Computed values

| Compound | Symmetry | System | Theory | Remark | Result | measured |
|---|---|---|---|---|---|---|
| AlInGa₄N₆ | Cm, no. 8 | - | DFT (PBE) | - | lattice constant a 5.652 Å; lattice constant b 9.785 Å; lattice constant c 5.297 Å; density 5.722 g/cm³; mean distance to the nearest neighbour 1.954 Å; β of the conventional cell 90.06 ° | - |
| Li₂InAlSe₄ | I-4, no. 82 | - | DFT (PBEsol) | - | lattice constant a 5.902 Å; lattice constant c 11.19 Å; density 4.019 g/cm³; mean distance to the nearest neighbour 2.455 Å | - |
| scandium tantalate | Cmc2₁, no. 36 | - | DFT (PBE) | - | lattice constant a 3.743 Å; lattice constant b 15.92 Å; lattice constant c 5.259 Å; density 6.144 g/cm³; mean distance to the nearest neighbour 1.965 Å | - |
| rorisite (CaFCl) | P4/nmm, no. 129 | - | DFT (PBE) | - | lattice constant a 3.905 Å; lattice constant c 6.959 Å; density 2.959 g/cm³; mean distance to the nearest neighbour 2.573 Å; shortest distance from F to its first shell of neighbours 2.370 Å; longest distance from F to its first shell of neighbours 2.370 Å | a = 3.89, c = 6.81 Å (X-ray diffraction) |
| BAlNSb | Pmm2, no. 25 | at 9 GPa | DFT (PBEsol) | - | lattice constant a 2.746 Å; lattice constant b 3.699 Å; lattice constant c 5.232 Å; density 5.423 g/cm³; mean distance to the nearest neighbour 1.855 Å; shortest distance from N to its first shell of neighbours 1.562 Å | - |
| Li₃Co₄O₄F₃ | I4/mmm, no. 139 | -1% biaxial strain in the (001) plane | DFT (PBE) | - | lattice constant a 2.931 Å; lattice constant c 29.66 Å; density 4.921 g/cm³; mean distance to the nearest neighbour 2.050 Å; shortest distance from Co to its first shell of neighbours 2.084 Å; longest distance from Co to its first shell of neighbours 2.314 Å | - |
| ScZnAlO4 | R3m | -3% biaxial strain in the (0001) plane | DFT (PBEsol) | - | lattice constant a 3.122 Å; lattice constant c 25.91 Å; density 4.587 g/cm³; mean distance to the nearest neighbour 1.912 Å; shortest distance from O to its first shell of neighbours 1.802 Å; longest distance from O to its first shell of neighbours 2.101 Å | - |
| Sn3S4Se2 | P-3m1 | - | PBE+D3(BJ) | - | lattice constant a 3.721 Å; lattice constant c 17.58 Å; density 5.060 g/cm³; mean distance to the nearest neighbour 2.619 Å; shortest distance from S to its first shell of neighbours 2.597 Å; longest distance from S to its first shell of neighbours 2.599 Å | - |
| Sn₃GeSi₂N₈ | Pm, no. 6 | -2% biaxial strain in the (001) plane | DFT (PBE) | - | lattice constant a 8.167 Å; lattice constant b 3.143 Å; lattice constant c 8.419 Å; density 5.184 g/cm³; mean distance to the nearest neighbour 1.846 Å; shortest distance from Si to its first shell of neighbours 1.736 Å | - |
| chalcopyrite CuInSe2 | I-42d | +1.6% uniaxial strain along [110] | DFT (PBEsol) | - | lattice constant a 5.812 Å; lattice constant c 11.49 Å; density 5.758 g/cm³; mean distance to the nearest neighbour 2.454 Å; shortest distance from In to its first shell of neighbours 2.620 Å; longest distance from In to its first shell of neighbours 2.626 Å | unstrained CuInSe2 (chalcopyrite, I-42d): a = 5.79, c = 11.62 Å, density = 5.77 g/cm³ |
| PdCr₂C₂ | Immm, no. 71 | - | DFT (PBE) | - | lattice constant a 2.749 Å; lattice constant b 7.543 Å; lattice constant c 9.904 Å | - |
| Sc4Se3Te3 | C2 | - | DFT (PBEsol) | doubtful | lattice constant a 11.43 Å | - |
| Pt₄Bi₇Sb | R3, no. 146 | -1.6% biaxial strain in the (0001) plane | DFT (PBEsol) | - | lattice constant a 9.243 Å; lattice constant c 11.98 Å; density 13.30 g/cm³; mean distance to the nearest neighbour 2.718 Å; shortest distance from Sb to its first shell of neighbours 2.651 Å; longest distance from Sb to its first shell of neighbours 2.989 Å | - |
| TaCl₂Br₂ | Cm, no. 8 | at 3 GPa | PBE+D3(BJ) | - | lattice constant a 11.52 Å; lattice constant b 6.829 Å; lattice constant c 8.154 Å; density 5.753 g/cm³; mean distance to the nearest neighbour 2.426 Å | - |
| β-germanium(IV) nitride | - | -1% biaxial strain in the (0001) plane | DFT (PBE) | - | lattice constant a 8.076 Å; lattice constant c 3.139 Å; density 5.131 g/cm³; mean distance to the nearest neighbour 1.851 Å; shortest distance from Ge to its first shell of neighbours 1.846 Å; longest distance from Ge to its first shell of neighbours 1.860 Å | unstrained Ge3N4 (P63/m): a = 8.032 Å (powder diffraction); unstrained Ge3N4 (hexagonal): density = 5.25 g/cm³ (powder, 298 K) |
| PbNi3Ti4O12 | Im-3 | - | PBE+U | - | lattice constant a 7.537 Å | - |